Calculated properties

HSE03 gives BST 50/50 (BaSrTi2O6) (space group Pm) a computed VBM–CBM gap of 3.4 eV. Measurements on Ba0.5Sr0.5TiO3 (alloy, Pm-3m) find an optical gap of 3.96 eV (film).
DFT (PBEsol) predicts that Mo6NiSe8 (space group R-3) has a computed VBM–CBM gap of 0.0 eV.
PBE0@PBE gives SnGe3S2Se2 (space group Pm) a computed VBM–CBM gap of 2.0 eV.
r2SCAN meta-GGA gives silver aluminum disulfide (AgAlS2) (space group P3m1) a computed VBM–CBM gap of 2.3 eV. When AgAlS2 (chalcopyrite, I-42d) is measured, the band gap is 3.13 eV.
PBE0@PBE gives MgZnO2 (space group Pmc21) a computed VBM–CBM gap of 4.6 eV. As measured, MgZnO2 (alloy, P63mc) has a band gap of 4.5 eV (film).
PBE+D3(BJ) gives AuGaS2 (space group P-6m2) (on the lattice of TlGaS2) a computed VBM–CBM gap of 0.0 eV.
PBE0 predicts that PbCdSSe (space group R3m) (+3% biaxial strain in the (0001) plane, other dimensions held) has a computed VBM–CBM gap of 1.9 eV.
BLYP predicts that Pd2Ir2GeSi (space group P-6m2) has a computed VBM–CBM gap of 0.0 eV.
PBE0 gives Y2CH2 (space group I-4m2) a computed VBM–CBM gap of 1.7 eV.
DFT-LDA predicts that ZnSn3O4 (space group P4mm) has a computed VBM–CBM gap of 1.3 eV.
HSE06@PBE predicts that zhangpeishanite (BaFCl) (+2.4% biaxial strain in the (001) plane, other dimensions held) has a computed VBM–CBM gap of 6.9 eV.
B3LYP gives BaCaTi2O6 (space group P4/mmm) (+0.5% uniaxial strain along [110]) a computed VBM–CBM gap of 3.6 eV.
r2SCAN meta-GGA gives wurtzite indium(III) antimonide (+0.75% shear strain between [0001] and [11-20]) (remark: doubtful: so small a gap may close between the k-points) a computed VBM–CBM gap of 0.1 eV. When unstrained InSb (sphalerite, F-43m) is measured, the band gap is 0.18 eV (at Γ).
DFT (PBEsol) predicts that β-GaAlO3 (space group C2/m) (+2.4% biaxial strain in the (010) plane) has a computed VBM–CBM gap of 2.7 eV. Experimentally, GaAlO3 (alloy, R-3c) has a band gap of 6.45 eV (film, XPS energy-loss onset).
DFT (PBE) gives a free-standing 2D crystal of CoC2N2S2 (+1.5% uniaxial strain in its plane, at right angles to a shortest lattice vector) a computed VBM–CBM gap of 0.0 eV.
HSE06 hybrid DFT predicts that Mg2CaHgO4 (space group R3m) (at 10 GPa) has a computed VBM–CBM gap of 2.7 eV.
PBE+D3(BJ) predicts that Ti4S4Se3Te (space group P3m1) has a computed VBM–CBM gap of 0.0 eV.
HSE06@PBE gives CdZnTe2 (space group R3m) (-3.6% biaxial strain in the (0001) plane) a computed VBM–CBM gap of 1.3 eV.
GW (G0W0@LDA) predicts that wurtzite GaAs (space group P63mc) has a computed VBM–CBM gap of 0.9 eV. In the lab, GaAs (F-43m) shows a band gap of 1.4 eV (300 K).
MS2 predicts that Zn2AsI (space group R-3m) has a computed VBM–CBM gap of 0.0 eV.
DFT (PBE) gives CsAgO (space group I4/mmm) (started as I-4m2) a computed VBM–CBM gap of 1.5 eV.
optB88-vdW gives Ag2Li2PF (space group P4mm) (at 10 GPa) a computed VBM–CBM gap of 0.0 eV.
PBE0@PBE gives a sheet of SnGeSe2 a computed VBM–CBM gap of 1.9 eV.
HSE06 hybrid DFT gives a free-standing 2D crystal of ferrous bromide (FeBr2) (remark: doubtful: the run may have ended in a false, metastable or unconverged electronic or spin state) a computed VBM–CBM gap of 0.0 eV.